Computed values

crystal; symmetry; functional; remark; result; lab value
hcp Ca; P63/mmc; PBEsol; -; volume per atom 40.8 Å^3/atom; Ca (Fm-3m): volume = 43.34 Å³/atom (diffraction)
Bi2Si2O7; C2/m, #12; HSE06; -; calculated bandgap 3.48 eV; -
Hf3SiC; Pm-3m, #221; PBEsol; "doubtful; without LO-TO splitting"; maximum zone-center phonon frequency (no LO-TO splitting) 616 1/cm; -
Ta2HfC2; Immm, #71; PET-OMAD-S (machine-learned potential); without LO-TO splitting; maximum zone-center phonon frequency (no LO-TO splitting) 674 1/cm; -